Computed values

LiCuZnGeS4 in I-4 by HSE06+D3 -> theoretical minimum direct energy gap 2.61 eV, theoretical Eg (with SOC) 2.61 eV, ρ 3.80 g cm⁻³, energy relative to the most stable decomposition products 10 meV/atom
CsTi12B6O6N6 in P-62m by r2SCAN+rVV10 -> total magnetic moment per atom 0.00 μB per atom
ScTaGe in P-62m by DFT (r2SCAN) -> ρ 8.81 g cm⁻³, energy relative to the most stable decomposition products 157 meV/atom, energy of cohesion 5.80 eV/atom, DOS at EF 0.59 per eV per atom
Tl2VO4(AsO4) in Amm2 by r2SCAN+rVV10 -> modulus of rigidity (G) 29 GPa, E-modulus 77 GPa
Cu2Zn2Ge3I12 in P-1 by DFT (r2SCAN) -> high-frequency dielectric constant ε∞ (r2SCAN) 5.87
Cu3ScS3 in R-3 by DFT (r2SCAN) -> total magnetic moment per atom 0.00 μB per atom
Tc3Ge2As in Pnma by r2SCAN+rVV10 -> ρ 9.44 g cm⁻³, energy relative to the most stable decomposition products 73 meV/atom, DOS at EF 0.84 per eV per atom
Ti2Ir2PtZn(001) surface in C2/m by DFT (r2SCAN) -> WF 4.75 eV
PbV2O7 in P-31c by DFT (r2SCAN) -> total magnetic moment per atom 0.00 μB per atom
π-YBO3 by DFT (r2SCAN) -> cell volume per atom 10.9 Å3/atom [observed: YBO3 (Cmcm): volume 10.89 Å³/atom (diffraction)]
YCu3O6 in I41/a by HSEsol -> ρ 5.70 g cm⁻³, energy relative to the most stable decomposition products 164 meV/atom
Y3Bi5O12 in I-43m, element: O, temperature: 1200, vacancies: 2 by PET-MAD corrected by r2SCAN, by classical dynamics (remark: from a line fitted to a curved Arrhenius plot) -> Ea for O diffusion (2% O-site vacancies, DFT-corrected MLIP-MD) 1.58 eV
LiSr2BiSe in P63/mmc by DFT (r2SCAN) -> total magnetic moment per atom 0.00 μB per atom
KPa2ScP4 in R-3m by DFT (r2SCAN) -> ρ 5.61 g cm⁻³, energy relative to the most stable decomposition products 166 meV/atom, energy of cohesion 5.06 eV/atom
Bi4Cu4S9 in Pnma by DFT (r2SCAN) -> ρ 6.30 g cm⁻³, energy relative to the most stable decomposition products 17 meV/atom, energy of cohesion 3.36 eV/atom [observed: density 6.238 g/cm³ (single crystal, X-ray density, X-ray diffraction)]
Ba4Mn4CrO4(SO4)7 in P3 by r2SCAN+U -> E_f -2.18 eV/atom